First-principles data

## triclinic SiPH4I3 (space group P1)
r2SCAN+D4 results
density: 3.48 g/cm³
energy above competing phases: 99 meV/atom

## Na3Li2Au3O4 (space group P1)
r2SCAN meta-GGA results
volume: 15.9 Å³ per atom

## rhombohedral TiCl3 (space group R-3c)
rev-vdW-DF2 results
largest atomic moment: 0.82 μB
magnetisation: 0.13 T
size of the spin polarisation at Fermi level: 100 %
lead of parallel spins over the best other order: 36 meV per magnetic atom

## orthorhombic Ta4V2Ni3Si3 (space group Amm2)
r2SCAN meta-GGA results
density: 11.16 g/cm³
energy above competing phases: 53 meV/atom
cohesive energy: 6.31 eV/atom
states at Fermi level: 0.59 per eV per atom

## orthorhombic Y6NiAl2 (space group Immm)
GGA-PBE results
density: 4.50 g/cm³
energy above competing phases: 8 meV/atom
cohesive energy: 4.39 eV/atom
states at Fermi level: 0.89 per eV per atom

## cubic BiXeBr3 (space group Fd-3m)
r2SCAN+rVV10 results
computed least direct gap: 1.80 eV

## triclinic Pb2VO2F5 (space group P-1)
r2SCAN meta-GGA results
volume: 14.4 Å³ per atom
experiment: volume = 14.36 Å³/atom (100 K, diffraction)

## Rb2TeS2 (space group Imm2)
an optimally tuned hybrid with spin-orbit coupling results
computed band gap: 2.41 eV

## CsCl-type PdAl
GGA-PBE results
magnetic moment: 0.00 μB per atom

## trigonal Rb2ZrI6 (space group P-3m1)
r2SCAN+rVV10 results
formation energy: -1.38 eV per atom

## KNaCdTe2 (space group P3m1)
HSEsol results
formation energy: -0.89 eV per atom

## tetragonal CaCuN (space group P42/mmc)
r2SCAN meta-GGA results
computed least direct gap: 0.51 eV

## orthorhombic ZnRhF7 (space group Imma)
r2SCAN meta-GGA results
energy to give off F2: 1.47 eV per molecule
mass that the first step gives off as F2: 6.3 %

## orthorhombic SbSBr (space group Pnma)
GGA-PBE results
computed band gap: 1.67 eV
experiment: optical gap = 2.2 eV (approximate, light absorption)

## cubic CsLiCrO4 (space group F-43m)
r2SCAN+rVV10 results
density: 3.07 g/cm³
energy above competing phases: 56 meV/atom
cohesive energy: 4.65 eV/atom

## trigonal Zr3Se2Br6 (space group P-3m1)
HSE06 hybrid DFT results
computed band gap: 0.00 eV

## triclinic S5O4 (space group P1)
rev-vdW-DF2 results
volume: 16.9 Å³ per atom

## triclinic SrPb2(PF6)F5 (space group P1)
r2SCAN+rVV10 results
volume: 15.7 Å³ per atom

## trigonal CsLiNb2O6 (space group P-3)
r2SCAN+rVV10 results
bulk modulus: 56 GPa

## tetragonal ThPt2Sn2 (space group P4/nmm)
r2SCAN meta-GGA results
magnetic moment: 0.00 μB per atom

## orthorhombic La6OsInPb (space group Immm)
r2SCAN meta-GGA results
volume: 33.1 Å³ per atom

## monoclinic AgZnVO4 (space group Pc)
GGA-PBEsol results
formation energy: -1.61 eV per atom

## γ-CuI (space group F-43m)
vdW-DF-cx results
volume: 26.8 Å³ per atom
experiment: volume = 29.08 Å³/atom (diffraction)

## Ta2NiH (space group I4/mcm)
r2SCAN meta-GGA results
density: 14.37 g/cm³
cohesive energy: 5.98 eV/atom
states at Fermi level: 0.55 per eV per atom